Measurements on HfO2 (PbCl2 type, Pnma) find a bulk modulus of 340 GPa. Calculations on cubic hafnium dioxide (Fm3̄m) with MACE-MPA-0+D3(BJ) (machine-learned potential) yield a bulk modulus of 259 GPa. With MACE-MPA-0 (machine-learned potential), we obtain for Pd₂Ni₃ (R3̄m) a bulk modulus of 185 GPa. Calculations on Cd₃HgTe₄ (P4̄3m) with Stillinger-Weber (force field) yield a bulk modulus of 43 GPa. With SevenNet-0 (machine-learned potential), we obtain for SnSi₇C₈ (P3m1) a bulk modulus of 192 GPa. With SevenNet-l3i5 (machine-learned potential), we obtain for Cu₂HgHfS₄ (I4̄2m) a bulk modulus of 61 GPa. In the lab, Ir (Fm-3m) shows a bulk modulus of 357 GPa. With PBE, we obtain for fcc iridium (Fm3̄m) a bulk modulus of 350 GPa. Calculations on Pd₃Au₃Al₂ (R3̄m) with MACE-MPA-0 (machine-learned potential) yield a bulk modulus of 104 GPa. As measured, MgSe (Fm-3m) has a bulk modulus of 62.8 GPa (powder, energy-dispersive X-ray diffraction under pressure). With PBEsol, we obtain for zincblende magnesium selenide (on the lattice of AgSe) a bulk modulus of 58 GPa. As measured, unstrained RuAl (Pm-3m) has a bulk modulus of 208 GPa (polycrystal, experimental column of Table 8). Calculations on ruthenium monoaluminide (Pm3̄m) (on the lattice of NiAl) with SevenNet-l3i5 (machine-learned potential) yield a bulk modulus of 313 GPa. With MACE-MPA-0 (machine-learned potential), we obtain for AlIn₃SbN₃ (R3m) a bulk modulus of 102 GPa. Experiment gives Na (Im-3m) a bulk modulus of 6.42 GPa. With PBE, we obtain for Na (Im-3m) a bulk modulus of 8 GPa. Experimentally, Al (Fm-3m) has a bulk modulus of 75 GPa (pure, soft). With LDA, we obtain for aluminium (Fm3̄m) a bulk modulus of 84 GPa. With SevenNet-l3i5 (machine-learned potential), we obtain for CsLiTa₂O₆ (P4/mmm) a bulk modulus of 183 GPa. With r2SCAN, we obtain for Ga₃P₂As (Imm2) a bulk modulus of 84 GPa. Calculations on NaLiAl₂O₄ (C2/m) with PBEsol yield a bulk modulus of 143 GPa. Calculations on hafnium monophosphide (Fm3̄m) with PBE yield a bulk modulus of 147 GPa.